DFT results

We ran HSE06@PBE on MgBeSe4 [P21/c] (on the lattice of MgBeTe4) and found that its theoretical VBM–CBM gap is 1.85 eV.
We ran HSE06 on CuVCl2F [C2/m, no. 12] (under an applied pressure of 4.5 GPa) and found that its theoretical VBM–CBM gap is 3.05 eV.
We ran PBE+D3(BJ) on Al2NP [R3m, no. 160] (+2% equibiaxial strain in (0001), other strain components zero) and found that its theoretical VBM–CBM gap is 0.00 eV.
As measured, unstrained Ag (Fm-3m) has a band gap of 0 eV (a metal, no gap). We ran rVV10 on Ag (silver) [C2/m, no. 12] (biaxial ε∥ = +2.4%, (001) plane) and found that its theoretical VBM–CBM gap is 0.00 eV.
When a 2D slab of CdI2 (cadmium iodide) (strained +2% along both in-plane axes) is calculated with HSE06@PBE, the theoretical VBM–CBM gap is 3.42 eV.
Measurements on GaTe0.5Se0.5 (alloy, monoclinic, C2/m) find a band gap of 1.8 eV (nanostructure, photoluminescence). When Ga2TeSe [P3m1] is calculated with LDA, the theoretical VBM–CBM gap is 0.27 eV.
When InSbSe2Te [R3m, no. 160] is calculated with HSE03, the theoretical VBM–CBM gap is 0.47 eV.
Experiment gives unstrained CaMoO4 (tetragonal scheelite, I41/a) a band gap of 4.5 eV (single crystal, optical absorption). We ran HSE06@PBE on powellite (calcium molybdate) (biaxial ε∥ = -0.5%, (001) plane) and found that its theoretical VBM–CBM gap is 5.26 eV.
When Sc2ZnO4 [Fd-3m, no. 227] is calculated with PBE, the theoretical VBM–CBM gap is 3.07 eV.
We ran LDA on Co6NbTa [Fm-3m, no. 225] and found that its theoretical VBM–CBM gap is 0.00 eV.
When Sn2In2Au [Aea2, no. 41] (biaxial ε∥ = +3%, (001) plane) is calculated with r2SCAN, the theoretical VBM–CBM gap is 0.00 eV.
In experiments on unstrained SnS2 (hexagonal, P-3m1), the band gap is 2.3 eV. When 2H-tin disulfide [P-3m1, no. 164] (biaxial ε∥ = +1%, (0001) plane) is calculated with HSE06@PBE, the theoretical VBM–CBM gap is 1.90 eV.
Measurements on unstrained TiSi2 (face-centred orthorhombic, Fddd) find a band gap of 0 eV (a metal, no gap). We ran PBE on C54 titanium disilicide [Fddd, no. 70] (biaxial ε∥ = +2%, (001) plane) and found that its theoretical VBM–CBM gap is 0.00 eV.
We ran HSE06@PBE on Pt2Sn2S7Se [P3m1, no. 156] (-2.25% equibiaxial strain in (0001), other strain components zero) (remark: doubtful: the step to a band edge, which was taken from another method's bands, may not hold here) and found that its theoretical VBM–CBM gap is 1.22 eV.
When As2AlB3N6 [P3m1, no. 156] (under an applied pressure of 4 GPa) is calculated with rev-vdW-DF2, the theoretical VBM–CBM gap is 0.00 eV.
We ran PW91 on a 2D slab of TiZrSe2Te2 (strained +3% along both in-plane axes) and found that its theoretical VBM–CBM gap is 0.00 eV.